First-principles data

V₂O₅ [P1̄, no. 2] by r2SCAN -> cell volume per atom 13 Å^3/atom [experiment: V2O5 (Pmmn): volume = 12.65 Å³/atom (diffraction)]
K₂B₂P₂O₇ [P3̄m1, no. 164] by r2SCAN+rVV10 -> enthalpy of formation -2.3 eV atom⁻¹
TlPb₂Ta₃O₁₀ [P4/mmm, no. 123] by r2SCAN -> enthalpy of formation -2.5 eV atom⁻¹
TlSbS₂ [R3̄m, no. 166] by HSE06 -> computed minimum vertical gap between the valence and conduction bands 0.62 eV, mass per unit volume 6.23 g/cm³, formation energy with respect to competing phases 69 meV/atom [experiment: TlSbS2 (P-1): smallest direct gap = 1.69 eV (300 K, reflectivity); TlSbS2 (weissbergite, P-1): density = 6.1 g/cm³ (X-ray)]
Y3Sc6Tl2PbC3 [C2/m] by r2SCAN -> cell volume per atom 20 Å^3/atom
AcCuO₃ [Pm3̄m, no. 221] by anisotropic Eliashberg theory in PBEsol -> superconducting critical temperature Tc (anisotropic Migdal–Eliashberg) 0.0 K
Pb₂Ta₃S₆ [P3̄m1, no. 164] by r2SCAN -> r.m.s. velocity on the Fermi surface 5.97 10⁵ m/s, average in-plane plasma frequency (r2SCAN) 5.15 eV
PtGaGe [F4̄3m, no. 216] by PBE -> total magnetic moment per atom 0.0 μ_B/atom
Na₃Cu₃As₂ [R3̄m, no. 166] by r2SCAN+rVV10 -> total magnetic moment per atom 0.0 μ_B/atom
Ti2O3 [P-4m2] by r2SCAN+rVV10 -> maximum magnetic moment on an individual atom 0.27 μ_B, μ_0M_s 0.00 T, magnitude of the spin polarization at the Fermi level 0.0 %, energetic preference for ferromagnetism over the lowest-lying alternative ordering -7 meV per magnetic atom
Y₂MgRh [Fm3̄m, no. 225] by a learned potential, quasi-harmonic to first order, on a structure that the potential relaxed and DFT didn't -> average linear thermal expansion coefficient at room temperature (machine-learning potential) 13.2 ppm/°C, MLIP-predicted mean CLTE, 300 K to 1000 K 13.6 ppm/°C, Grüneisen parameter γ at room temperature (MLIP) 1.68, thermal pressure coefficient at room temperature from a machine-learning potential 2.96 MPa/K, linear thermal expansion coefficient along the a axis at room temperature from a machine-learning potential 13.2 ppm/°C, b-axis CTE at room temperature (ML potential) 13.2 ppm/°C
Cs₃Ag₃Sb₂ [R3̄m, no. 166] by r2SCAN+rVV10 -> mass per unit volume 5.54 g/cm³, formation energy with respect to competing phases -13 meV/atom, energy of cohesion 2.60 eV atom⁻¹